Computed values

Within GFN1-xTB (tight binding), alpha-tin [#227] (-1% biaxial strain in the (001) plane) is found to have a volume of 34 Å³ per atom. In experiments on unstrained Sn (Fd-3m), the volume is 34.19 Å³/atom (diffraction).

AgTiS2 [#164] was studied in PET-MAD-S 1.6 (machine-learned potential), where its volume equals 17 Å³ per atom.